Computed values

When LuF3 (Pm-3m) (+2.4% uniaxial strain along [001], other dimensions held) is calculated with PBEsol, the calculated smallest direct gap is 6.163 eV. We ran r2SCAN on Ag2Al2STe3 (Pc, monoclinic) (P1 atomic arrangement with 42% mixed pairs) and found that its formation energy is -0.53 eV/atom. When IrAgNi2Al4 (R-3m, rhombohedral) is calculated with HSE06, the calculated band gap is 0.00 eV. We ran SevenNet-l3i5 (machine-learned potential) on NbCo6Cu5 (Cmmm, orthorhombic) and found that its volume is 11.8 Å³/atom. We ran PBEsol on Cs2CuH4 (I4/mmm, tetragonal) and found that its net magnetic moment is 0.08 μB/atom. When Ti4Al3 (P6/mmm, hexagonal) (under uniaxial strain of +2% in the [11-20] direction, other dimensions fixed) is calculated with HSE06, the calculated band gap is 0.00 eV. When Ag12Al5Ga (P-62m) is calculated with PBEsol, the formation energy is -0.11 eV/atom. As measured, unstrained CsHgNO3Cl2 (P63/mmc) has a band gap of 3.1 eV. We ran LAK on CsHgNO3Cl2 (P6_3/mmc, hexagonal) ((10-10) plane strained biaxially by +1%, remaining dimensions unchanged) and found that its calculated smallest direct gap is 3.527 eV.